MoRh2Cu (I4/mmm, No. 139) by MACE-MPA-0 (machine-learned potential) -> single-crystal elastic constant C44 128.1 GPa, Poisson's ratio (Hill) 0.310, speed of sound (longitudinal, polycrystalline) 5.920 km s⁻¹, transverse sound velocity v_t of the polycrystalline aggregate 3.105 km s⁻¹, elastic-constant Debye temperature T_D 430.2 K
Ta2MoSi2 (1 0 0) surface (P4/mbm, No. 127), 6.5 Å film by N12 (remark: doubtful: the gap is so narrow that the bands may be crossed or inverted) -> calculated E_g 0.07 eV
Te2O2SeS (Pm, No. 6) by r2SCAN+D3(BJ) -> alloy formation enthalpy from the P21/m parent compounds TeOSe and TeOS 2.618 meV/atom
Ti3MoIr2 (Cmmm) by PBEsol -> mean atomic volume 14.7 Å³/atom
Hf3Rh2Al3 (P-62m, No. 189), Ge incorporated on the Al sublattice, 1 in 9 by PBEsol -> ΔE_sub -0.23 eV
TaPd2Au6 (C2/m, No. 12) by r²SCAN -> minimum nearest-neighbour distance 2.787 Å
Co3CuAl4 (P4/mmm, No. 123), neutral Co vacancy (site 2 of 2), 32-atom cell, from the pure elements by LDA (remark: doubtful: it includes the strain energy of another functional's geometry) -> E_f 1.48 eV
ferroelectric LiTaO3, Se incorporated on the O sublattice, 1 in 24 by PBEsol (remark: doubtful: the cell isn't fully relaxed) -> ΔE_sub 5.58 eV
LiLuPdGe (F-43m), neutral Pd vacancy, 32-atom cell, from the pure elements by revTPSS (remark: doubtful: it includes the strain energy of another functional's geometry) -> E_f 1.92 eV
BaAs3 (P2_1/c, No. 14) by HSE06 -> calculated E_g 1.59 eV
ordered Cd0.75Zn0.25O (Pmn2_1, No. 31) by HSE06 -> calculated max. energy gap near E_F 1.309 eV, calculated HOMO-LUMO energy gap ΔE_HL 1.309 eV; vs expt.: Cd0.75Zn0.25O (alloy, Fm-3m): optical gap 2.8 eV
delafossite PdCoO2, Hf incorporated on the Pd sublattice, 1 in 7 by LDA (remark: doubtful: it includes the strain energy of another functional's geometry) -> ΔE_sub -3.61 eV
Cd6SSe5 (0 1 0) surface (Cmmm, No. 65), 16.8 Å film by HSE06 -> calculated E_g 0.48 eV
Al2B5N7 (C2, No. 5) by PBEsol -> Hill-averaged shear modulus G_H 230.9 GPa, Young's modulus E in the Hill approximation 553.8 GPa, Poisson's ratio (Hill) 0.199, hardness (Vickers, empirical estimate) 34.87 GPa
Cs2InCrI2Cl4 (I4/mmm) by r²SCAN (remark: doubtful: the cell and its end members may not have kept one structure) -> alloy formation enthalpy from the Fm-3m parent compounds Cs2InCrCl6 and Cs2InCrI6 27.46 meV/atom
IrRhAu4Zn10 (Cmmm, No. 65) by PET-OMAD-S (machine-learned potential) -> compression modulus 141 GPa